Simulation summary

Cs₂ReF₆ (cesium rhenium fluoride) (space group No. 164) | LDA | largest on-site spin moment: 2.283 Bohr magnetons
zircon VGdO₄ | MVS | largest on-site spin moment: 6.744 Bohr magnetons
CoCrRhSe₄ (cobalt chromium rhodium selenide) (space group No. 8), ↑↑↓ spin order | PBEsol | largest on-site spin moment: 2.441 Bohr magnetons | energy relative to the ferromagnetically initialized state: 9.311 meV per Cr atom | DOS near EF (about ±0.4 eV): 0.674 states/eV per atom | spin polarization near the Fermi level: 4.62 %
NbCrSe5 (space group P21/m) | HSE06 | largest on-site spin moment: 3.101 Bohr magnetons
NpSO5, sheet | HISS | largest on-site spin moment: 0.792 Bohr magnetons
TiVO₃ (titanium vanadium oxide) (space group No. 161) | vdW-DF2 | largest on-site spin moment: 1.898 Bohr magnetons
Ti₂CoN₂ (titanium cobalt nitride) (space group No. 139), with the lattice vectors of Hf₂CoN₂ | PBEsol (remark: doubtful) | largest on-site spin moment: 0.742 Bohr magnetons
LiNbO3-type MnTiO₃, P = 10 GPa | r2SCAN | largest on-site spin moment: 4.392 Bohr magnetons [lab value: MnTiO3 (R3c) at ambient pressure: ordered moment 3.9 μB (for Mn, at 2 K, by neutron diffraction)]
C₄H₁₂CuN₂O₄ (space group No. 14), P = 2 GPa | rVV10 | largest on-site spin moment: 0.583 Bohr magnetons
intermetallic FeZn₆ (space group No. 225), biaxially strained by +3% in the (111) plane, cell otherwise fixed | r2SCAN (remark: doubtful) | largest on-site spin moment: 2.395 Bohr magnetons
LaRu₂FeO₆ (lanthanum ruthenium iron oxide) (space group No. 146), (0001) biaxial strain, ε = +1.2% | HSE06 | largest on-site spin moment: 4.092 Bohr magnetons
perovskite VScO₃, +1% strain along the [010] axis, no transverse cell relaxation | Hartree-Fock | largest on-site spin moment: 1.715 Bohr magnetons
Li₂BaCrO₄ (lithium barium chromium oxide) (space group No. 121), spin-parallel state | PBEsol+U | largest on-site spin moment: 1.539 Bohr magnetons
CaSc₂FeO₆ (calcium scandium iron oxide) (space group No. 148) | LAK | largest on-site spin moment: 1.918 Bohr magnetons
FeIn2S4 (space group I-4) | HSE06 | largest on-site spin moment: 3.557 Bohr magnetons
Mg2Mn2S3Te (space group R3m), on the lattice of Mg2Hg2S3Te | HSE06 | largest on-site spin moment: 4.565 Bohr magnetons